compound, symmetry, case, functional, remark, V/N [Å³ per atom], measured
IrMoO5, Amm2, at 2 GPa, PET-OMat-S (machine-learned potential), -, 13.2, -
Ni₃Au₄, "I4/mmm, #139", magnetic ordering: ferromagnetic, DFT (PBEsol), -, 14.2, -
La6In3PSe2, C2/m, -, MACE-MPA-0 (machine-learned potential), -, 31.4, -
Cu5Ge, C2/m, -2.4% biaxial strain in the (100) plane, DFT (PBEsol), -, 11.7, -
Ni₃InSnS₂, "R3̄m, #166", "(0001) biaxial strain, ε = -0.75%", HSE06 hybrid DFT, -, 15.9, -
SrCu4Sn2, I4/mcm, -, PET-OMat-S (machine-learned potential), -, 18.9, -
GaSe₃, "Cmcm, #63", -, r²SCAN+D3(BJ), -, 23.0, -
Cr₃Pt₅, "P4/mmm, #123", -, HSE06 hybrid DFT, -, 14.9, -
Ba₄CuNiF₁₂, "C2/m, #12", -, DFT (PBEsol), doubtful, 14.7, -
C₁₀H₁₆N₂O₂, "P1̄, #2", pressurized to 1 GPa, rVV10, -, 7.6, "C10H16N2O2 (P-1) at ambient pressure: volume = 8.25 Å³/atom (150 K, diffraction)"
WSn3S3Se5, Pm, -, r²SCAN+rVV10, -, 24.7, -
SiTe2, Pa-3, -, PET-OMat-S (machine-learned potential), -, 27.0, -